| Compound | Symmetry | System | Theory | Remark | Result | lab value |
|---|---|---|---|---|---|---|
| Cd2Zn2Se3Te | Pm | - | r2SCAN | - | volume per atom 27.2 A^3/atom | - |
| CaMgAgY | F-43m | - | rMS-RPBEl | - | near-Fermi-level density of states (DOS, window half-width ≈ 0.2 eV) 0.796 states/eV per atom; ⟨vF⟩ 4.343 10⁵ m/s | - |
| ordered Ba0.5Sr0.5FeS3 | Fm-3m, #225 | - | HSE06 | - | near-Fermi-level density of states (DOS, window half-width ≈ 0.2 eV) 0.285 states/eV per atom; DOS spin polarization near EF 0.29 %; largest local magnetic moment (spin contribution) 3.791 μB | - |
| ordered In0.5Al0.5P | R3m, #160 | ε_biax = +1% in the (11-20) plane | GFN1-xTB (tight binding) | - | strain energy 1.778 meV atom⁻¹; mean in-plane stress (negative in compression) 1.220 GPa | - |
| In2BaCl2Br2 | C2/m | - | SCAN+rVV10 | - | volume per atom 36.1 A^3/atom | - |
| beta-elemental tin | I41/amd, #141 | +1% [001] uniaxial strain, lateral dimensions fixed | LDA | - | theoretical bandgap energy 0.00 eV | unstrained Sn (I41/amd): band gap 0 eV (a metal, no gap) |
| ordered Mg0.5Zn1.5GeO4 | Cm, #8 | - | r2SCAN | - | average nearest-neighbor distance around Mg (CN = 4) 2.065 Å; average nearest-neighbor distance around Zn (CN = 4) 2.074 Å | - |
| ordered Sn0.1Si0.9 | I-4, #82 | - | PBEsol | - | E_f 0.04 eV atom⁻¹ | - |
| Nb3As | Pm-3n, #223 | - | PET-OMat-S (machine-learned potential) | - | volume per atom 17.3 A^3/atom | Nb3As (P42/n): volume 17.22 Å³/atom (diffraction) |
| BaK2SnS2Se2 | C2, #5 | - | PBEsol | - | E_f -1.15 eV atom⁻¹ | - |
| MgPtSn | F-43m | - | PET-MAD-S 1.6 (machine-learned potential) | - | isotropic shear modulus μ (Hill approximation) 21.60 GPa; Young's modulus E in the Hill approximation 59.85 GPa; C11 121.7 GPa; C12 69.44 GPa; C44 19.01 GPa; Poisson's ratio νH in the Hill approximation 0.385 | - |
| MnP-type WP | Pnma | +1.5% biaxial strain in the (001) plane | vdW-DF3-opt2 | - | near-Fermi-level density of states (DOS, window half-width ≈ 0.2 eV) 0.431 states/eV per atom; strain energy 5.489 meV atom⁻¹; mean in-plane stress (negative in compression) 4.366 GPa | - |
| Sc4P3Se | Pm-3m | - | r2SCAN | - | resistivity ρ at 300 K 15.6 μΩ·cm | - |
| CaCuZnAl | R3m | - | PBEsol | - | near-Fermi-level density of states (DOS, window half-width ≈ 0.2 eV) 0.418 states/eV per atom; ⟨vF⟩ 6.637 10⁵ m/s; isotropic shear modulus μ (Hill approximation) 34.95 GPa; Young's modulus E in the Hill approximation 87.09 GPa; C11 152.3 GPa; C12 45.15 GPa | - |
| InAlO3 | C2/m, #12 | - | MACE-MPA-0+D3(BJ) (machine-learned potential) | - | B0 148 GPa | - |
| Ba2CN2BrCl | Cm, #8 | - | HSE06 | - | isotropic shear modulus μ (Hill approximation) 11.77 GPa; Young's modulus E in the Hill approximation 31.72 GPa; maximum zone-centre vibrational frequency of the computational cell 2028 cm-1; ΔH_mix relative to Ba2CN2Br2 (C2/m) and Ba2CN2Cl2 (C2/m) 5.333 meV atom⁻¹; Poisson's ratio νH in the Hill approximation 0.347; longitudinal wave speed cL in a polycrystal 3.585 km s⁻¹ | - |
| ScCo2Al | Fm-3m | - | PBEsol | - | theoretical bandgap energy 0.00 eV | - |
| B4 zinc monoxide | - | ε_biax = +1.2% in the (10-10) plane | DD-r2SCANH | - | theoretical minimum direct band gap 3.231 eV | unstrained ZnO (hexagonal, P63mc): band gap 3.3 eV |
| Ru2Ir3Ag | P4/mmm | - | r2SCAN | without LO-TO splitting | maximum zone-center phonon frequency (no LO-TO splitting) 253 cm-1 | - |
| MnCoNi2Te8 | C2/m | - | r2SCAN+rVV10 | not the ground state | near-Fermi-level density of states (DOS, window half-width ≈ 0.4 eV) 0.441 states/eV per atom; DOS spin polarization near EF 12.35 %; maximum zone-centre vibrational frequency of the computational cell 243.5 cm-1; largest local magnetic moment (spin contribution) 3.546 μB; ΔH_mix relative to CoNiTe4 (P2/m) and MnNiTe4 (P2/m) 9.070 meV atom⁻¹ | - |
| TiPdCoGa | F-43m | - | HSE12s | doubtful: the cell is unstable against strain in DFT | B0 160 GPa | - |
| CsLiSnS2 | C2/m, #12 | - | r2SCAN | - | direction-averaged optical dielectric constant 4.732; n_avg (long-wavelength limit, mean over directions) 2.175 | - |
| Cu2SnTe3 | Imm2, #44 | - | PET-MAD-S 1.6 (machine-learned potential) | - | volume per atom 28.7 A^3/atom | - |
| ordered Ge0.75Si0.25 | Pmma, #51 | ε_biax = -1.5% in the (010) plane | HSE06 | - | theoretical bandgap energy 0.73 eV | - |
| SrNiSeO6 | P312, #149 | under 2 GPa | LDA | doubtful | total (electronic + ionic) dielectric constant 10.6 | - |
| dicopper tin trisulfide | Cc, #9 | +1% [001] uniaxial strain | r2SCAN | - | strain energy 0.497 meV atom⁻¹; uniaxial normal stress (compression negative) 0.805 GPa | - |
| Si5GeSn4 | I-4m2 | at 4 GPa | PET-OMat-S (machine-learned potential) | without LO-TO splitting | maximum zone-center phonon frequency (no LO-TO splitting) 371 cm-1 | - |
| Bi3AlSe6 | R3m, #160 | - | HSE06+D3(BJ) | - | theoretical minimum direct band gap 1.086 eV | - |
| MnRhCoSi | F-43m | - | HSE06 | - | net magnetization 1.27 μB per atom | - |
| Ca2PdNiZn | Imm2, #44 | ε_biax = +3% in the (001) plane | r2SCAN | without LO-TO splitting | maximum zone-center phonon frequency (no LO-TO splitting) 199 cm-1 | - |
| ordered AlP0.5As0.25Sb0.25 | Amm2, #38 | ε_biax = -1.5% in the (001) plane | GFN1-xTB (tight binding) | - | volume per atom 21.9 A^3/atom | - |
| Pb4HgS5 | R-3m | - | HSE06 | - | E_f -0.45 eV atom⁻¹ | - |